First-principles data

Crystal & Space group & System & lab value & Method & Remark & Result \\
\hline
CeLaH4 & R-3m & - & - & PBE & - & density of states within about 0.2 eV of the Fermi level 1.236 states/eV per atom; spin polarisation near the Fermi level 69.15 %; largest spin moment on one atom 0.774 μB \\
LaYNb2O8 & C2 & - & - & LDA & - & formation energy -3.49 eV per atom \\
MgZnO₂ & No. 123 & +1.5% biaxial strain in (001), no Poisson relaxation & - & PBEsol & - & mean distance to the nearest neighbour 2.119 Å; shortest distance from Zn to its first shell of neighbours 2.119 Å; longest distance from Zn to its first shell of neighbours 2.156 Å \\
Sn₃STe₂ & No. 164 & uniaxial strain ∥ [0001]: +2% & - & PBEsol & - & lowest optical phonon at the zone centre (negative if imaginary) 15.05 cm⁻¹ \\
Pb₈SSe₅Te₂ & No. 6 & - & - & LDA & doubtful: it includes the strain energy of another functional's geometry & formation energy -0.44 eV per atom \\
Ge₅Si₃ & No. 8 & ε_biax = +1% in the (001) plane & - & LDA & - & energy relative to the unstrained cell 2.187 meV/atom; mean in-plane stress, positive in tension 1.625 GPa \\
AgCrSeTe & No. 160 & - & - & LDA & without LO-TO splitting & highest zone-center phonon 260 cm⁻¹ \\
BaAl₂ZrO₆ & No. 121 & - & - & rigid-ion Morse (force field) & - & volume 10.8 Å³ per atom \\
HfZrN₂ & No. 123 & ε_biax = +2% in the (001) plane & - & PBE & without LO-TO splitting & highest zone-center phonon 507 cm⁻¹ \\
Cu₂CdTiS₄ & No. 121 & ε_biax = -2.25% in the (110) plane & - & PBEsol & - & lattice constant a 5.447 Å; lattice constant c 10.32 Å; density 4.514 g/cm³; mean distance to the nearest neighbour 2.292 Å; shortest distance from Cd to its first shell of neighbours 2.497 Å; longest distance from Cd to its first shell of neighbours 2.498 Å \\
bcc Fe & No. 229 & - & volume = 11.77 Å³/atom (300 K, diffraction) & PBE & - & volume 11.3 Å³ per atom \\
V₂S₃Se & No. 164 & - & - & LDA & doubtful: it includes the strain energy of another functional's geometry & formation energy -1.06 eV per atom \\